How well do first-principles methods describe C6H6OS4 (Cc)?

Volume. Calculations give 12.56 Å³/atom with r²SCAN+rVV10. Experiment gives 13.40 Å³/atom (293 K, diffraction).